Crystal & Space group & Case & Method & Remark & Result & experiment \\
\hline
YErPd$_2$As$_2$P$_2$ & P4mm, tetragonal & 1 + 1 superlattice & PBEsol+DMFT & - & largest paramagnetic-state d-shell local moment at long times 0.041 μB; largest unscreened (instantaneous) d-shell local moment 0.783 μB; quasiparticle mass enhancement 1.024 & - \\
Ta2VRu & P4/mmm & - & DFT (PBEsol) & - & formation enthalpy -0.30 eV per atom & - \\
La$_2$VWN$_4$ & P4/mmm, tetragonal & 1 + 1 superlattice & r2SCAN+rVV10 & - & D(E) averaged from about 0.4 eV below to about 0.4 eV above E$_F$ 0.344 states/eV per atom & - \\
SrRhNiBiSb & Pma2, orthorhombic & 2 + 2 superlattice & SevenNet-l3i5 (machine-learned potential) & - & K$_0$ 69 GPa & - \\
Al2SeSCl2 & Pm & - & r2SCAN+D3(BJ) & - & formation enthalpy -1.44 eV per atom & - \\
GaAlSeS & - & two-dimensional structure, two layers, turned 180°, Se over Se & HISS & doubtful & CBM depth below vacuum 3.21 eV & - \\
HfBiSb & Pma2, orthorhombic & 2 + 2 superlattice & MS-B86bl & - & formation enthalpy -0.23 eV per atom & - \\
Zn$_2$SeS & P4/nmm, tetragonal & 2 + 2 superlattice & DFT (PBEsol) & - & D(E) averaged from about 0.4 eV below to about 0.4 eV above E$_F$ 0.266 states/eV per atom & - \\
VPt$_2$Ga & P6$_3$/mmc, hexagonal & - & DFT-LDA & - & magnetic moment per atom 0.01 μ_B/atom & - \\
Ca$_2$In$_2$S$_5$ & - & two-dimensional structure, two layers, parallel, S over S & r2SCAN+D3(BJ) & - & interlayer binding energy of the bilayer 0.148 J/m2 & - \\
MnCoN$_2$ & P$\bar{4}$m2, tetragonal & 4 + 4 superlattice & DFT-LDA & doubtful: it includes the strain energy of another functional's geometry & formation enthalpy -0.65 eV per atom & - \\
TiCo$_2$As$_2$ & P$\bar{3}$m1, trigonal & - & PBEsol+DMFT & - & largest paramagnetic-state d-shell local moment at long times 0.190 μB; largest unscreened (instantaneous) d-shell local moment 1.620 μB; quasiparticle mass enhancement 1.340 & - \\
SrLaNO & R3m, rhombohedral & - & r2SCAN meta-GGA & - & formation enthalpy -2.28 eV per atom & - \\
zinc-blende HgSe & - & - & DFT (PBEsol) & - & polycrystalline shear modulus in the Voigt-Reuss-Hill approximation 14.46 GPa; E$_{Hill}$ 39.67 GPa; C11 61.53 GPa; C12 46.46 GPa; C44 22.33 GPa; polycrystalline Poisson's ratio ν (Hill average) 0.372 & shear modulus 14.8 GPa (isotropic average of measured elastic constants), C11 69 GPa (0 K, 10 MHz ultrasonic pulse-echo), C12 43.1 GPa (at 300 K, by pulse-echo sound-velocity measurements), C44 22.7 GPa (zinc blende, 292 K, ultrasound), Poisson's ratio 0.361 (isotropic average of measured elastic constants) \\
BSe & - & two-dimensional structure & HSE06+D3 & - & calculated smallest direct gap 4.289 eV & - \\
CdHgRu$_4$P$_2$ & Amm2, orthorhombic & 1 + 1 superlattice & r2SCAN meta-GGA & - & theoretical density 10.48 g cm⁻³; mean nearest-neighbor separation 2.440 Å; length of lattice vector a 6.017 Å; cell length b 3.082 Å; cell parameter along the c axis 13.32 Å; average distance from Hg to its 13 nearest neighbors 3.012 Å & - \\